rev-vdW-DF2 gives rhombohedral V<sub>2</sub>WTa<sub>2</sub>C<sub>5</sub> in #166 a density of states within about 0.2 eV of the Fermi level of 0.507 states/eV per atom.

PET-OMAD-S+D3(BJ) (machine-learned potential) gives rhombohedral ScSb<sub>3</sub>Se<sub>4</sub>Te<sub>2</sub> in #160 an energy of formation of -0.6 eV per atom.

r²SCAN predicts that Pb3CoIrO6 in R-3c has a net moment of 0.0 μB per atom.

PBEsol predicts that rhombohedral La<sub>2</sub>Au<sub>4</sub>ZnGe in #166 has a density of states within about 0.2 eV of the Fermi level of 0.442 states/eV per atom.

SevenNet-l3i5 (machine-learned potential) gives bcc Cs (+3% biaxial strain in the (111) plane, other dimensions held) (remark: doubtful: the result may have an error that comes from the set-up or the analysis) an energy relative to the unstrained cell of 0.000 meV/atom and a mean in-plane stress, positive in tension of 0.000 GPa.

PET-OMat-S (machine-learned potential) gives InAgB2C2 in P-3m1 a lowest optical phonon at the zone centre (negative if imaginary) of -96.71 cm⁻¹.

RPBE predicts that Li3FeN2 in Ibam has a net moment of 0.2 μB per atom.

PBE gives hexagonal GaN (remark: without LO-TO splitting) a top optical phonon of 653 cm⁻¹. When it is measured, the highest zone-centre phonon is 692 cm⁻¹ (300 K, inelastic x-ray scattering).

PET-OMat-S (machine-learned potential) predicts that rhombohedral InBPAs in #160 has a shear modulus (Hill average) of 41.94 GPa, a Young's modulus (Hill average) of 105.6 GPa, an elastic constant C11 of 114.7 GPa, an elastic constant C12 of 37.72 GPa, an elastic constant C13 of 46.84 GPa and an elastic constant C33 of 186.4 GPa.

PBEsol predicts that tetragonal TaRuCoAl in #99 (+1.5% biaxial strain in the (001) plane, other dimensions held) (remark: without LO-TO splitting) has a top optical phonon of 364 cm⁻¹.

r2SCAN+D3(BJ) gives orthorhombic AlB<sub>3</sub>N<sub>4</sub> in #44 a lattice constant a of 2.621 Å, a lattice constant b of 27.46 Å, a lattice constant c of 4.471 Å, a density of 2.383 g/cm³, a mean distance to the nearest neighbour of 1.495 Å and a shortest distance from B to its first shell of neighbours of 1.401 Å.

PBE gives rhombohedral Na<sub>2</sub>TaNbO<sub>6</sub> in #146 a lattice constant a of 5.376 Å, a lattice constant c of 15.88 Å, a density of 5.212 g/cm³, a mean distance to the nearest neighbour of 2.006 Å, a shortest distance from Nb to its first shell of neighbours of 1.910 Å and a longest distance from Nb to its first shell of neighbours of 2.130 Å.

PBE gives trigonal Mg<sub>3</sub>Cd<sub>2</sub>Zn<sub>3</sub>O<sub>8</sub> in #156 (+1.5% uniaxial strain along [1-100]) a lattice constant a of 3.389 Å, a lattice constant c of 21.77 Å, a density of 4.821 g/cm³, a mean distance to the nearest neighbour of 2.014 Å, a shortest distance from O to its first shell of neighbours of 1.982 Å and a longest distance from O to its first shell of neighbours of 2.239 Å.

PBEsol+U predicts that orthorhombic FeOF in #31 (-3.6% biaxial strain in the (001) plane, other dimensions held) has a net moment of 0.0 μB per atom.

r²SCAN gives ThAu in Cmcm a lattice constant a of 3.867 Å, a lattice constant b of 11.78 Å, a lattice constant c of 4.583 Å, a density of 13.65 g/cm³, a mean distance to the nearest neighbour of 3.019 Å and a shortest distance from Au to its first shell of neighbours of 2.925 Å.

PET-OMAD-S+D3(BJ) (machine-learned potential) predicts that monoclinic LaLuSi<sub>2</sub>O<sub>7</sub> in #5 (+4.5% shear strain between [100] and [010]) has an energy relative to the unstrained cell of 3.298 meV/atom and a shear stress of 1.744 GPa.

PBEsol gives Ruddlesden-Popper Sr2HfO4 in I4/mmm a volume of 15 Å³ per atom.

HSE06 predicts that orthorhombic Zr<sub>3</sub>GeO<sub>8</sub> in #65 has a computed smallest direct gap of 4.005 eV.

rVV10 predicts that trigonal WMoSe<sub>2</sub>Te<sub>2</sub> in #156 has a lattice constant a of 3.473 Å, a lattice constant c of 27.43 Å, a density of 8.031 g/cm³, a mean distance to the nearest neighbour of 2.658 Å, a shortest distance from Mo to its first shell of neighbours of 2.596 Å and a longest distance from Mo to its first shell of neighbours of 2.743 Å.

LDA predicts that rhombohedral TaNbCN in #160 (remark: doubtful: it includes the strain energy of another functional's geometry) has an energy of formation of -1.1 eV per atom.

PBEsol gives VPtTe4 in P2/m (+2.4% biaxial strain in the (001) plane) a density of states within about 0.2 eV of the Fermi level of 0.658 states/eV per atom, a spin polarisation near the Fermi level of 51.81 %, a largest spin moment on one atom of 1.631 μB, an energy relative to the unstrained cell of 4.669 meV/atom and a mean in-plane stress, positive in tension of 1.093 GPa.

revPBE gives hexagonal Pt<sub>2</sub>Ge in #194 (at 4.5 GPa) a density of states within about 0.2 eV of the Fermi level of 0.575 states/eV per atom.

r2SCAN+D3(BJ) gives monoclinic SnSSe in #11 a computed smallest direct gap of 1.307 eV.

PBEsol gives NaLiS2 in P63/mmc (+0.8% uniaxial strain along [1-100]) a mean transverse strain of -0.219 %.

PBE gives ferroelectric LiNbO3 in R3c (+0.8% uniaxial strain along [11-20]) a volume of 11 Å³ per atom. In the lab, unstrained LiNbO3 (R3c) shows a volume of 10.62 Å³/atom (293 K, diffraction).

PBEsol predicts that trigonal Hf<sub>2</sub>ZrC<sub>3</sub> in #164 has an energy of formation of -1.0 eV per atom.

PBEsol predicts that B20 RuGe (-2% uniaxial strain along [110]) has a volume of 14 Å³ per atom.

PBE gives cubic KZnF<sub>3</sub> (+2% uniaxial strain along [001]) a mean electronic relative permittivity of 2.368, a long-wavelength refractive index (mean over directions) of 1.539 and a birefringence (extraordinary less ordinary index) of 0.001. Experimentally, unstrained KZnF3 (Pm-3m) has an electronic permittivity of 2.17 (single crystal, infrared reflectivity at room temperature) and a refractive index of 1.53 (at 589 nm).

PET-OMat-S (machine-learned potential) predicts that Ba2Zr2Co3O8 in I4/mmm has a lowest optical phonon at the zone centre (negative if imaginary) of -225.3 cm⁻¹.

r²SCAN gives tetragonal La<sub>2</sub>Ag<sub>2</sub>Mn<sub>3</sub>O<sub>10</sub> in #139 a largest spin moment on one atom of 3.050 μB.

r²SCAN gives monoclinic PtNiGeSi in #6 (+1% biaxial strain in the (010) plane) a density of states within about 0.2 eV of the Fermi level of 0.353 states/eV per atom.

PBE predicts that rhombohedral LaBi<sub>2</sub>AlO<sub>6</sub> in #146 has an energy of formation of -2.1 eV per atom.